## 1T-TiSe2 in P-3m1
optB88-vdW results
polycrystalline shear modulus G: 23.6 GPa
Young's modulus (isotropic average): 58.1 GPa
polycrystalline Poisson's ratio ν: 0.234
c11: 110 GPa
c12: 25.3 GPa
c13: 15.4 GPa
measured: C11 = 120 GPa, C12 = 42 GPa